{"formula": "ordered Cd0.4Zn0.6Se (100) surface", "sg": "I-4m2, no. 119", "case": "8.2 Å thick", "xc": "DFT-HSE06", "theoretical band gap [eV]": 2.4}
{"formula": "beta-wolfram (110) surface", "case": "8.0 Å thick", "xc": "HSE03", "theoretical band gap [eV]": 0.0, "measured": "bulk W (β, Pm-3n): band gap 0 eV (a metal, no gap)"}
{"formula": "CsAuC2", "sg": "P4/mmm", "case": "(110) surface, 16.7 Å film", "xc": "HSEsol", "theoretical band gap [eV]": 2.7}
{"formula": "ordered Mg0.25Zn0.75S0.5Te0.25Se0.25", "sg": "Pm, no. 6", "xc": "DFT-HSE06", "theoretical band gap [eV]": 2.2}
{"formula": "Cr3Rh4", "sg": "I4/mmm", "case": "(100) surface, 3.9 Å film", "xc": "DFT-HSE06", "theoretical band gap [eV]": 0.0}
{"formula": "magnesium diiodide", "sg": "P3m1, no. 156", "case": "ultrathin sheet, thickness of 2 layers", "xc": "r²SCAN+D3(BJ)", "theoretical band gap [eV]": 4.2}
{"formula": "ordered In0.375Ga0.625Se0.5S0.5", "sg": "Pm, no. 6", "case": "ultrathin sheet, 1-layer-thick film", "xc": "PBEsol+D3", "theoretical band gap [eV]": 1.8}
{"formula": "AuLaS2 (001) surface", "sg": "Pmma, no. 51", "case": "11.5 Å thick", "xc": "DFT-HSE06", "theoretical band gap [eV]": 1.5}
{"formula": "Mg2LaPd2", "sg": "I4/mmm", "case": "(100) surface, 10.3 Å film", "xc": "DFT-r2SCAN", "theoretical band gap [eV]": 0.0}
{"formula": "NbTa2C3 (001) surface", "sg": "Cmcm, no. 63", "case": "8.9 Å thick", "xc": "DFT-r2SCAN", "theoretical band gap [eV]": 0.0}
{"formula": "B2 YAl (110) surface", "case": "15.1 Å thick", "xc": "DFT (LDA)", "theoretical band gap [eV]": 0.0}
{"formula": "CsAgCl2", "sg": "Cmcm", "case": "(001) surface, 11.1 Å film", "xc": "DFT-HSE06", "theoretical band gap [eV]": 4.1, "measured": "CsAgCl2 (Cmcm): optical gap 4.38 eV (powder, indirect, microcrystals grown with NaCl additive (Na/Ag = 0.5), Tauc plot)"}
{"formula": "CoSb2O3Br2", "sg": "P-1, no. 2", "case": "ultrathin sheet, 1-layer-thick film", "xc": "HISS", "remark": "not the ground state", "theoretical band gap [eV]": 4.0}
{"formula": "CoTaTe2", "sg": "P21/c, no. 14", "xc": "HSEsol", "theoretical band gap [eV]": 0.0}
{"formula": "PtSrTeO6 (11-20) surface", "sg": "P312, no. 149", "case": "10.5 Å thick", "xc": "DFT-HSE06", "theoretical band gap [eV]": 2.3}
{"formula": "BiAgCuO3", "sg": "Pc, no. 7", "xc": "r²SCANh", "theoretical band gap [eV]": 1.3}
{"formula": "Bi2CdBa2", "sg": "Cmc21, no. 36", "xc": "DFT-r2SCAN", "theoretical band gap [eV]": 0.3}
{"formula": "Ir2CaB2", "case": "slab model of the (010) surface, thickness ≈ 9 Å, Mg substituted for the outermost Ca", "xc": "DFT-HSE06", "theoretical band gap [eV]": 0.0}
{"formula": "InSbSSe2", "sg": "P3m1, no. 156", "case": "ultrathin sheet, 1-layer-thick film", "xc": "rVV10", "theoretical band gap [eV]": 0.8}
{"formula": "Au2CaSi2 (100) surface", "sg": "I4/mmm, no. 139", "case": "10.8 Å thick", "xc": "HSE12+SOC", "theoretical band gap [eV]": 0.0}
{"formula": "tetragonal SrTiO3", "sg": "I4/mcm", "xc": "evGW0@r²SCAN", "theoretical band gap [eV]": 3.8, "measured": "band gap 3.26 eV (perovskite, single crystal, 3 K, optical absorption)"}
{"formula": "Co2Pt4Ni3", "sg": "C2/m", "case": "(001) surface, 12.8 Å film", "xc": "DFT-PBEsol", "theoretical band gap [eV]": 0.0}
{"formula": "lead tetragermanate", "sg": "P-6c2, no. 188", "xc": "r²SCAN0", "theoretical band gap [eV]": 5.9}
{"formula": "TlAgO2 (11-20) surface", "sg": "R-3m, no. 166", "case": "6.9 Å thick", "xc": "r²SCAN+D4", "theoretical band gap [eV]": 0.3}